A15 Nb3Pt (Pm-3n, cubic), +1.5% isotropic strain within the (111) plane by GGA-PBEsol -> volume 17 Å³ per atom [experiment: unstrained Nb3Pt (Pm-3n): volume 17.16 Å³/atom (diffraction)]
HfTi3Si4 (Pm), -1% biaxial strain in the (001) plane by GGA-PBEsol -> volume 15 Å³ per atom
hexagonal MoWRu4Co2 intermetallic (P-6m2, hexagonal), +1% isotropic strain within the (0001) plane by GGA-PBE -> volume 14 Å³ per atom
rhombohedral CrMn3Ge4 (chromium manganese germanide) (R3, rhombohedral), uniaxial [0001] strain of -3.6% by PET-OMat-S (machine-learned potential) -> volume 14 Å³ per atom